At the PET-MAD-S 1.6 (machine-learned potential) level, CuGa$_2$SnN$_4$ (space group P$\bar{6}$m2) shows a shear modulus (VRH average) of 68.75 GPa, a Young's modulus (Voigt–Reuss–Hill average) of 182.8 GPa, an elastic stiffness coefficient c$_{11}$ of 315.8 GPa, an elastic stiffness coefficient c$_{12}$ of 205.3 GPa, an elastic stiffness coefficient c$_{13}$ of 92.70 GPa and an elastic stiffness coefficient c$_{33}$ of 246.6 GPa. At the LDA level, VSeTe (space group P$\bar{3}$m1) (P-3m1 order with 25% unlike pairs) shows a net magnetization of 0.26 μB/atom. According to SevenNet-0+D3(BJ) (machine-learned potential), HgCd2S2Se (space group Imm2) has a formation enthalpy of -0.49 eV/atom. According to MACE-MPA-0+D3(BJ) (machine-learned potential), tetragonal SrTiO3 (space group I4/mcm) (-3% biaxial strain in the (001) plane) has an atomic volume of 11.6 Å3/atom. As measured, unstrained SrTiO3 (I4/mcm) has a volume of 11.84 Å³/atom (diffraction). At the rSCAN level, LiF (space group Fm-3m) (at 5 GPa) shows an atomic volume of 7.4 Å3/atom. When LiF (Fm-3m) at ambient pressure is measured, the volume is 8.17 Å³/atom (diffraction). According to GW (G₀W₀@PBEsol), 4H-SiC (at 2.5 GPa) has a calculated lowest direct band-gap energy E$_{dir}$ of 4.347 eV. As measured, SiC (cubic, F-43m) at ambient pressure has a smallest direct gap of 6.0 eV (300 K). According to AM05, Cd$_4$TeO$_7$ (space group F$\bar{4}$3m) has an atomic volume of 16.8 Å3/atom. According to optB88-vdW, Pb2HfNbO6 (lead hafnium niobium oxide) (space group #123) has a DOS within ~0.2 eV of E$_F$ of 0.390 states/eV per atom. According to PBEsol, Ti2GaSeS2 (space group C2) has a lattice constant a of 7.487 Å, a unit-cell parameter b of 5.932 Å, a length of lattice vector c of 4.643 Å, a mass density of 5.262 g/cm³, a mean nearest-neighbour distance of 2.469 Å and a lattice parameter β (conventional cell) of 109.2 deg. According to PBEsol, Sn$_3$GeSi$_2$N$_8$ (space group Pm) has a minimum first-shell distance around N of 1.732 Å and a longest N–X distance (X = first-shell neighbor) of 2.025 Å. At the r2SCAN level, TiTaC$_2$ (space group P4/mmm) shows a bulk elastic modulus of 304 GPa. At the PET-OMat-S (machine-learned potential) level, NbMnC (space group I$\bar{4}$m2) shows a bulk elastic modulus of 132 GPa. According to PBEsol, MnZnSe$_2$ (space group C2/m) (-1% biaxial strain in the (001) plane) has a largest single-site spin moment (m$_{max}$) of 3.994 Bohr magnetons, a strain-induced change in total energy of 1.635 meV per atom and a direction-averaged in-plane stress σ$_{ip}$ (positive for tension) of -1.237 GPa. At the r2SCAN+rVV10 level, WMoSe$_2$Te$_2$ (space group P$\bar{6}$m2) (-1.2% biaxial strain in the (0001) plane) shows an electron effective mass m* of 0.72 mₑ. According to rigid-ion Morse (force field), Sn$_2$GeSiO$_8$ (space group Pmmm) (remark: without LO-TO splitting) has an ω$_{max}$(Γ) of 969 1/cm. At the LDA level, GaInO3 (space group R3c) shows a formation enthalpy of -1.95 eV/atom. At the PBE level, an ultrathin sheet of Zr$_2$SnPtS$_8$ shows a VBM depth below vacuum of 6.41 eV. According to SCAN, a sheet of Hf2SSe3 (+3% biaxial strain in its plane) has a CBM depth below vacuum of 4.96 eV. At the PBEsol level, Si3C2Ge (space group Imm2) shows an atomic volume of 13.1 Å3/atom. According to PBE, Hf$_9$Re$_3$FeSb (space group P6$_3$/mmc) has an atomic volume of 20.2 Å3/atom. At the PBE level, IrCo3 (space group P-6m2) shows a DOS within ~0.2 eV of E$_F$ of 1.198 states/eV per atom, a mean carrier speed at the Fermi energy of 2.752 10⁵ m/s, a spin polarization near the Fermi level of -18.41 % and a largest single-site spin moment (m$_{max}$) of 1.717 Bohr magnetons. According to PBE, Sr$_2$ZrHfO$_6$ (space group Pmm2) has a lattice constant a of 4.153 Å, a unit-cell parameter b of 8.309 Å, a length of lattice vector c of 4.195 Å, a mass density of 6.205 g/cm³ and a mean nearest-neighbour distance of 2.188 Å. According to PBE+U, MgTl2NiF7 (space group Imma) has an atomic volume of 14.9 Å3/atom. At the CHGNet 0.3.0 (machine-learned potential) level, SnO (space group Fm-3m) shows a largest normal-mode wavenumber at the simulation cell's Brillouin-zone center of 293.1 1/cm.